compound & space group & system & observed & functional & result \\
\hline
Sn$_{2}$Ge$_{2}$S$_{3}$Se$_{5}$ & Pm & - & - & HSE06+D3 & avg. interlayer spacing 6.254 angstrom \\
Bi$_{2}$O$_{2}$Se & I4/mmm & - & a = 3.891, c = 12.213 Å (diffraction) & DFT-HSE06 & lattice parameter along the a axis 3.876 angstrom; cell parameter along the c axis 12.24 angstrom; D$_{calc}$ 9.552 g/cm³; average nearest-neighbour interatomic distance 2.503 angstrom; mean nearest-neighbour (NN) distance of bismuth for a coordination number of 4 2.308 angstrom \\
Rh$_{3}$Ca$_{2}$P & R$\bar{3}$m & neutral missing rhodium atom, periodic cell with 24 atoms & - & DFT-r2SCAN & density of states within about 0.4 eV of the Fermi energy 0.445 states/eV per atom \\
Zn2SiO4-V & Imma & - & Zn2SiO4 (willemite, R-3): band gap = 5.4 eV & DFT-PBEsol & calculated widest DOS gap near the Fermi level E$_{F}$ 2.245 eV; calculated HOMO-LUMO gap 2.245 eV \\